Q: What does r²SCAN give for rhombohedral ordered ScIn0.5Ga0.5O3 (R3) (remark: doubtful)?
A: The hole effective mass (harmonic mean over directions) is 1.470 mₑ.

Q: What does PBE+D3(BJ) give for the neutral selenium self-interstitial in trigonal Hg6SeTe5 (P3m1) (36-atom simulation cell, with respect to the elemental phases) (remark: doubtful: it includes the strain energy of another functional's geometry)?
A: The E_f is 0.93 eV.

Task: estimate the r²SCAN result for α-NaFeO2-type potassium bismuth disulfide.
Answer: cell parameter a 4.128 Å, length of lattice vector c 22.19 Å, density ρ 4.750 g/cm3, mean NN distance 2.939 Å and mean bond length at the K site for 6-fold coordination 3.194 Å
As measured, KBiS2 (R-3m) has a = 4.13, c = 22.095 Å (293 K, synchrotron powder diffraction).

Task: estimate the LDA result for a sheet of TiCrTe4 (C2/m) (1 layer).
Answer: magnetic moment per atom 0.42 Bohr magnetons per atom

Task: estimate the PET-OMat-S (machine-learned potential) result for Cd substituting for Ga (site 2 of 2) in ScGa2AlO6 (R3) (1 in 8).
Answer: energy of substitution 3.42 eV

Task: estimate the r²SCAN result for an indium substitutional on magnesium in trigonal SrMg2As2 (P-3m1) ((0001) biaxial strain ε∥ = -3% (ordered-cell indexing), 25% In).
Answer: calculated widest DOS gap near the Fermi level EF 0.470 eV and calculated HOMO-LUMO gap 0.000 eV

Q: What does PBE give for V substituting for Hf in HfTe2 (P-3m1) (1 in 9)?
A: The electronic DOS in a window of about ±0.4 eV centered on the Fermi energy is 0.337 states/eV per atom, the spin polarization near EF is 25.83 %, the net spin magnetic moment per cell is 1.726 Bohr magnetons and the largest on-site spin moment is 1.833 Bohr magnetons.

Q: What does r²SCAN give for neutral antisite silicon on the carbon sublattice (next to 3 Nb and 1 Si) in rhombohedral NbSiC2 (R3m) (supercell size: 28 atoms)?
A: The average outward displacement of the defect's nearest neighbors is 0.330 Å and the maximum host-atom displacement Δr_max is 0.714 Å.

Task: estimate the MS2 result for a (111) slab of Au (gold) (roughly 7 angstroms thick).
Answer: electronic DOS in a window of about ±0.2 eV centered on the Fermi energy 0.314 states/eV per atom

Q: What does PET-OMAD-S (machine-learned potential) give for cubic ordered LiAl0.25Ga0.75C (P-43m)?
A: The formation enthalpy is 0.05 eV per atom.

Task: estimate the HSE06@PBE result for monoclinic Al2BP3 (Pm).
Answer: calculated energy gap 1.63 eV

Q: What does RPBE give for rocksalt lead(II) selenide (1 1 0) (d_slab = 8.8 Å)?
A: The ionization potential is 4.50 eV.

Task: estimate the PBE result for a manganese substitutional on chromium in C15 NbCr2 (substituted fraction x = 1/16) (remark: doubtful).
Answer: electronic DOS in a window of about ±0.4 eV centered on the Fermi energy 1.094 states/eV per atom

Task: estimate the PBE result for tetragonal CoNi2Si6 (I4/mmm).
Answer: mean atomic volume 13.1 Å³/atom

Q: What does PBE give for the (0 0 1) surface of cubic LiH (lithium hydride) (Fm-3m) (d_slab = 4.0 Å)?
A: The ionization potential is 4.08 eV.

Q: What does rSCAN give for Ag substituting for Cd in CdMgSSe (P3m1) (1 in 9) (remark: doubtful)?
A: The net spin magnetic moment per cell is 1 Bohr magnetons and the largest on-site spin moment is 0.173 Bohr magnetons.